DFT results

formula & space group & theory & volume [Å³/atom] & measured \\
\hline
Mn₂VGa & Fm3̄m & GGA-PBE & 12 & volume = 14.15 Å³/atom (diffraction) \\